Computed values

r²SCAN predicts that KFe2S3 (Cmcm) (remark: doubtful) has an atomic volume of 20.2 Å³/atom. As measured, KFe2S3 (Cmcm) has a volume of 22.56 Å³/atom (diffraction).

PBEsol gives the Ti3Pb(0001) surface (P6_3/mmc) (film thickness 7.1 Å) an electron work function of 4.23 eV.

AM05 predicts that the Li2PdO2(010) surface (Immm) (film thickness 5.7 Å) has an EA of 3.31 eV.

PBEsol gives the neutral Fe vacancy (VFe) (next to 4 Fe and 4 Mn) in MnFe3 (P4/mmm) (iron-rich, 32 atoms/cell) a formation energy of 2.36 eV.

PET-OMat-S (machine-learned potential) gives RuSi2 (Fm-3m) an atomic volume of 15.3 Å³/atom.

PBE predicts that the PtNiSi2(100) surface (Pmn2_1) (film thickness 3.5 Å) has a surface formation energy of 1.54 J m⁻².

PBEsol gives the NiTi2(111) surface (Fm-3m) (film thickness 13.5 Å) a density of states N(E) averaged over approximately EF ± 0.2 eV of 1.749 states/eV per atom.

PBEsol predicts that the (10-10) surface of CuZn (R-3m) (6.0 Å film) (remark: doubtful) has a density of states N(E) averaged over approximately EF ± 0.2 eV of 0.348 states/eV per atom.

r²SCAN gives NaZnSb (P4/nmm) a lattice parameter a of 4.424 Å and a lattice constant c of 7.430 Å. Experimentally, it has a = 4.42, c = 7.478 Å (tetragonal PbClF (Cu2Sb) type, single crystal, 173 K, single-crystal X-ray diffraction).

LAK predicts that a neutral H interstitial (H_i) in WMo2C3 (P-6m2) (supercell size: 24 atoms) has a density of states N(E) averaged over approximately EF ± 0.4 eV of 0.140 states/eV per atom.

PBE+D3(BJ) gives a nanosheet of TlGa3Ge4Te4 (Cm) (2-layer-thick film) (remark: doubtful) an ionization potential (IP) of 4.48 eV.

LDA predicts that a nanosheet of MoReS4 (Cm) (1L) has an electron work function of 4.63 eV.

PBE gives the CdZn4Se5(100) surface (I-4m2) (film thickness 8.2 Å) a surface formation energy of 0.29 J m⁻².

r²SCAN gives a neutral P-on-In antisite (PIn) (next to 1 As and 3 P) in In3P2As (Imm2) (30-atom supercell, referenced to the pure elements) (remark: doubtful: it includes the strain energy of another functional's geometry) a formation energy of 2.78 eV.

PBEsol predicts that the neutral Ta vacancy (VTa) in Ta6SnGe (Pm-3) (supercell size: 32 atoms) has a mean radial displacement of the defect's first coordination shell (positive outward) of 0.010 Å and a largest displacement magnitude among host-lattice atoms of 0.218 Å.

BLYP gives the TaVWSi6(110) surface (I4mm) (film thickness 4.5 Å) an electron work function of 3.82 eV.